{"compound": "Ti2AuNiCu2In2", "space_group": "P-4m2, no. 115", "method": "HSE12s+SOC", "atomic volume [A^3/atom]": 15.5}
{"compound": "ScFeC2", "space_group": "Amm2, no. 38", "method": "GGA-PBEsol", "atomic volume [A^3/atom]": 10.2}
{"compound": "In4Al2N5As", "space_group": "P3m1, no. 156", "method": "vdW-DF3-opt2", "atomic volume [A^3/atom]": 15.7}
{"compound": "Sr6In2O", "space_group": "Fm-3m", "system": "+1% uniaxial strain along [111]", "method": "r²SCAN", "atomic volume [A^3/atom]": 34.0}
{"compound": "Fe2Si (diiron silicide)", "space_group": "P-3m1, no. 164", "system": "biaxially strained by +1% in the (0001) plane", "method": "GGA-PBEsol", "atomic volume [A^3/atom]": 10.6}
{"compound": "Fe2Ni7", "space_group": "P-62m, no. 189", "system": "biaxially strained by +1.2% in the (10-10) plane", "method": "GGA-PBEsol", "atomic volume [A^3/atom]": 10.8}
{"compound": "TiSnS2Se2", "space_group": "Cm, no. 8", "system": "-2.4% strain applied along the [010] axis", "method": "rev-vdW-DF2", "atomic volume [A^3/atom]": 23.1}
{"compound": "K2SnI6", "space_group": "Fm-3m, no. 225", "method": "GGA-PBEsol", "atomic volume [A^3/atom]": 41.2}
{"compound": "AgC2N3 (silver dicyanamide)", "space_group": "Pnma, no. 62", "system": "at 4 gigapascals", "method": "HSE", "atomic volume [A^3/atom]": 13.1, "experiment": "AgC2N3 (Pnma) at ambient pressure: volume 14.53 Å³/atom (diffraction)"}
{"compound": "K4Ca4AsP3", "space_group": "P-1", "method": "r²SCAN", "atomic volume [A^3/atom]": 31.9}
{"compound": "Fe6CoPt2Ni", "space_group": "P4mm", "system": "at 2.5 GPa", "method": "SevenNet-l3i5 (machine-learned potential)", "atomic volume [A^3/atom]": 12.2}
{"compound": "P (phosphorus)", "space_group": "R-3m, no. 166", "method": "LDA", "atomic volume [A^3/atom]": 21.9, "experiment": "P (Cmce): volume 19.03 Å³/atom (293 K, diffraction)"}